Simulation summary

crystal & symmetry & system & theory & remark & result & measured \\
\hline
SbScSeTe$_{2}$ & #160 & - & PBE+D3(BJ) & doubtful & density of electronic states g(E) within roughly 0.2 eV on either side of the Fermi level 0.021 states/eV per atom & - \\
ScGaO$_{3}$ & #155 & - & MACE-MPA-0 (machine-learned potential) & - & elastic stiffness c44 68.35 GPa; highest Γ-point phonon frequency of the simulation cell 628.0 cm-1; polycrystalline Poisson's ratio ν (Hill average) 0.311; polycrystalline longitudinal sound velocity 7.536 km s⁻¹; v$_{t}$ (polycrystal) 3.943 km s⁻¹; Debye temperature Θ$_{D}$ from the average sound velocity 590.6 K & - \\
Bi$_{3}$AlO$_{6}$ & #146 & Ge$_{Bi}$ defect (site 3 of 3), site fraction 1/9 & PET-OMat-S (machine-learned potential) & - & substitutional energy 1.0 eV & - \\
(110) Fe$_{2}$PtPd surface & #47 & d$_{slab}$ = 6.5 Å & EAM (force field) & - & E$_{surf}$ 2.0 J/m^2 & - \\
(111) γ-Ni surface & - & d$_{slab}$ = 9.9 Å & DFT-LDA & doubtful & net magnetic moment μ 0.7 μ_B/atom & - \\
Ga$_{2}$PAs & #160 & - & GGA-PBE & - & cell parameter a 3.978 Å; c-axis lattice parameter 38.97 Å & - \\
PbSe & - & (001) film, about 9 Å thick, with Sn for the outermost Pb & GGA-PBEsol & - & ionisation energy 4.3 eV & - \\
monoclinic BiVO$_{4}$ & - & Si$_{Bi}$ defect, site fraction 1/4 & r²SCAN & - & total spin magnetic moment of the cell 1 μ_B; highest spin moment of any atom 0.964 μ_B & - \\
Sn3SSe5 & P31m & sheet, 2 layers & r2SCAN+D3(BJ) & doubtful & ionisation energy 6.4 eV & - \\
AlIn3Sb3As & R3m & - & GGA-PBEsol & - & bulk elastic modulus 47 GPa & - \\
TiSi & Cmmm & neutral Ti vacancy, 32-atom cell, Ti-rich & r²SCAN & doubtful: it includes the strain energy of another functional's geometry & formation energy E$_{f}$ 1.4 eV & - \\
tetragonal LaVO4 & I41/amd & - & GGA-PBEsol & - & ρ 4.696 g/cc; nearest-neighbor distance averaged over all atoms 1.837 Å; cell parameter a 7.437 Å; c-axis lattice parameter 6.492 Å; La–neighbour distance averaged over the 8 closest atoms 2.492 Å & a = 7.458, c = 6.542 Å (X-ray diffraction) \\
BaSrSb$_{6}$ & #123 & - & r²SCAN & doubtful: it includes the strain energy of another functional's geometry & enthalpy of formation -0.4 eV atom⁻¹ & - \\
NbW$_{2}$MoSe$_{8}$ & #187 & neutral Nb$_{W}$ defect, 36 atoms/cell & r2SCAN+D3(BJ) & - & density of electronic states g(E) within roughly 0.4 eV on either side of the Fermi level 0.314 states/eV per atom & - \\
3R-MoS$_{2}$ & #160 & sheet, 4-layer-thick film & PBE+D3(BJ) & doubtful & ionisation energy 5.3 eV & MoS2 (2H monolayer, P63/mmc): ionisation energy = 6.02 eV (monolayer, UPS) \\
AuAg$_{3}$ & #194 & - & EAM (force field) & - & mean atomic volume 17 A^3/atom & - \\
Cd$_{2}$ZnS$_{3}$ & #44 & neutral V$_{Cd}$ defect, 30 atoms/cell & r²SCAN & doubtful: the moment doesn't fit the electron count, so bands are partly filled on this k-mesh & total spin magnetic moment of the cell 1.799 μ_B; highest spin moment of any atom 0.228 μ_B & - \\
Fe4RhCo3 & P4/mmm & neutral Rh vacancy, 32-atom cell & r²SCAN & - & density of electronic states g(E) within roughly 0.4 eV on either side of the Fermi level 0.401 states/eV per atom; spin polarisation of the electronic states near the Fermi level -31.78 %; total spin magnetic moment of the cell 72.89 μ_B; highest spin moment of any atom 3.154 μ_B & - \\
WMoS$_{4}$ & #160 & As$_{S}$ defect (site 3 of 4), +1% biaxial strain in the (0001) plane, 1/16 doping & PBE+D3(BJ) & - & substitutional energy 2.0 eV & - \\
In6Te3Se2S & P3m1 & - & PBE+D3(BJ) & - & G$_{H}$ 14.18 GPa; polycrystalline Young's modulus (Hill) 36.01 GPa; elastic stiffness c11 58.13 GPa; elastic stiffness c12 18.50 GPa; elastic stiffness c13 13.97 GPa & - \\
Sc$_{3}$BIn & #166 & C$_{B}$ defect, site fraction 1/7 & r²SCAN & - & substitutional energy -1.6 eV & - \\
(010) MnCoP surface & #62 & d$_{slab}$ = 3.4 Å & r²SCAN & - & net magnetic moment μ 1.6 μ_B/atom & - \\
Hf4Se3S5 & Cm & sheet, 2 layers & HSE06@PBE & - & calculated band gap E$_{g}$ 1.6 eV & - \\
HfZrMoW$_{3}$ & #160 & - & SevenNet-0 (machine-learned potential) & - & mean atomic volume 19 A^3/atom & - \\